DFT results

| crystal | space group | system | functional | calculated band gap [eV] | expt. |
|---|---|---|---|---|---|
| PdNb2TeSe5 | Cm, No. 8 | - | r2SCAN+rVV10 | 0.00 | - |
| ordered W0.5Mo0.5S2 | Cmm2, No. 35 | - | HSEsol | 1.47 | W0.5Mo0.5S2 (alloy, P63/mmc): band gap = 1.4 eV (photoluminescence at ambient conditions) |
| In3As2Sb | Cmc21 | (110) surface, 4.3 Å film | HSE | 2.33 | - |
| Ga3B2P3Sb2 | R3m | - | r²SCAN | 0.00 | - |
| Li10CuAgO8 | C2/m, No. 12 | - | N12-SX | 3.10 | - |
| BeCdSe2 | I-42d, No. 122 | (1 1 0) face, film thickness 6.0 Å | HSEsol | 3.11 | - |
| RuNi2Ga3 | P4/mmm, No. 123 | - | GGA-PBEsol | 0.00 | - |
| CsPdO6I | P312, No. 149 | - | HSE12+SOC | 3.85 | - |